Computed values

[PBE] TiTaSiGe [Pmmm], +2% uniaxial strain along [100], other dimensions held: D(E) averaged from about 0.2 eV below to about 0.2 eV above E_F = 0.504 states/eV per atom, energy difference ΔE with respect to the unstrained lattice = 4.559 meV/atom, longitudinal stress in uniaxial tension (+) or compression (−) = 4.841 GPa
[PBEsol] AlTaN₂O [Fmmm]: enthalpy of formation = -1.0 eV/atom
[PET-OMat-S (machine-learned potential)] MnFe₂ [Fmmm]: lowest zone-center optical phonon frequency (negative if imaginary) = 122.1 1/cm
[PBEsol] W₂MoSe₆, free-standing 2D crystal: mean nearest-neighbour distance = 2.521 Å, geometric thickness (center to center of the outermost atoms) = 3.349 Å, cell parameter a = 3.272 Å, b-axis length = 17.00 Å, ⟨d⟩ from the Se site to its 3 NNs = 2.522 Å
[PBE] Mg2YNbO6 [Cc] (remark: doubtful): harmonic mean of the directional hole effective masses = 4.082 m₀
[LDA] ordered PbS₀.₅Se₀.₅ [P4/mmm] (remark: doubtful: it includes the strain energy of another functional's geometry): enthalpy of formation = -0.5 eV/atom
[PBEsol] HfWRu₂ [Pmmm]: cell parameter a = 3.014 Å, b-axis length = 3.360 Å, lattice parameter c = 6.143 Å, mass density = 15.07 g/cm3, mean nearest-neighbour distance = 2.715 Å
[PET-MAD-S 1.6 (machine-learned potential)] Al₃PAs₂ [P3m1]: elastic stiffness coefficient c44 = 36.91 GPa, VRH Poisson's ratio = 0.254, estimated Vickers hardness (empirical correlation) = 6.347 GPa, polycrystalline P-wave velocity = 6.236 km s⁻¹, polycrystalline transverse sound velocity = 3.581 km s⁻¹, Debye temperature (elastic) = 422.0 K
[GFN1-xTB (tight binding)] wurtzite indium(III) nitride, -0.5% uniaxial strain along [0001] (remark: without LO-TO splitting): highest-frequency Γ mode without LO–TO splitting = 433 1/cm [experiment: InN (F-43m): highest zone-centre phonon 457 cm⁻¹ (film, Raman scattering)]
[PBEsol] anti-K2NiF4-type Ca₄As₂O: cell volume per atom = 22 Å3/atom
[GFN1-xTB (tight binding)] NbMoSSe₃ [P3m1], +2% uniaxial strain along [1-100]: cell volume per atom = 18 Å3/atom
[PBEsol] Fe₃Pt₄Ni₅ [Amm2], +4.5% biaxial strain in the (010) plane: cell volume per atom = 13 Å3/atom
[PBEsol] Nb₄Sb₂O [P-6m2]: cell volume per atom = 18 Å3/atom
[PBEsol] TaNO [C2/m], -0.5% uniaxial strain along [010]: m_e* = 1.13 m₀
[PBEsol] InAlSb2 [P3m1], P3m1 order with 17% unlike pairs: cell volume per atom = 32 Å3/atom
[PBEsol] cotunnite strontium difluoride (remark: doubtful: it includes the strain energy of another functional's geometry): enthalpy of formation = -3.9 eV/atom [experiment: SrF2 (Fm-3m): formation enthalpy -1216.3 kJ/mol, or -4.202 eV/atom (298 K)]
[PBE+D3(BJ)] β-quartz silicon dioxide: theoretical bandgap energy = 5.7 eV [experiment: SiO2 (phase not stated): band gap 9.0 eV (300 K)]
[PBEsol+D3] LaBiAl₂O₆ [P4₂/mcm], +1% uniaxial strain along [100]: theoretical minimum direct band gap = 2.922 eV
[r2SCAN+rVV10] defect chalcopyrite mercury gallium telluride: theoretical minimum direct band gap = 1.115 eV
[WC] HfTaMoC3 [C2/m]: D(E) averaged from about 0.4 eV below to about 0.4 eV above E_F = 0.390 states/eV per atom
[r2SCAN] Tl₆SiGeF₁₄ [Cmmm]: theoretical minimum direct band gap = 3.918 eV
[PET-OMat-S (machine-learned potential)] BaCoSO [Cmcm], -1% biaxial strain in the (100) plane: energy difference ΔE with respect to the unstrained lattice = 1.440 meV/atom, half-trace of the in-plane stress tensor (compression negative) = -1.211 GPa
[HSE06] TiSiC₂ [P3m1], on the lattice of HfSiC2: theoretical bandgap energy = 1.7 eV
[r2SCAN+rVV10] K₅AgS₃ [P-62m], on the lattice of K5AgSe3: theoretical minimum direct band gap = 1.397 eV
[LDA] Ti₄InAlO₂ [P-6m2] (remark: doubtful: it includes the strain energy of another functional's geometry): enthalpy of formation = -1.6 eV/atom
[LDA] TaNi₃GeSi₃ [Pm]: D(E) averaged from about 0.2 eV below to about 0.2 eV above E_F = 0.415 states/eV per atom
[revTPSS] SbGa₂AlN₄ [P-42m]: D(E) averaged from about 0.2 eV below to about 0.2 eV above E_F = 0.292 states/eV per atom
[PET-OMat-S (machine-learned potential)] PdPtCo₂O₄ [C2/m], +3% uniaxial strain along [001]: energy difference ΔE with respect to the unstrained lattice = 6.687 meV/atom, longitudinal stress in uniaxial tension (+) or compression (−) = 6.686 GPa
[PBEsol] AlB2-type ThAl₂, +2.4% uniaxial strain along [0001] (remark: doubtful): mean Fermi speed = 4.199 10⁵ m/s
[PBEsol] Sc3NiC4 [Immm]: D(E) averaged from about 0.2 eV below to about 0.2 eV above E_F = 0.282 states/eV per atom
[vdW-DF-C09] NiFe₂ [Fm-3m]: enthalpy of formation = 0.6 eV/atom
[vdW-DF-C09] SrPbH4 [P4/nmm]: lowest zone-center optical phonon frequency (negative if imaginary) = -477.3 1/cm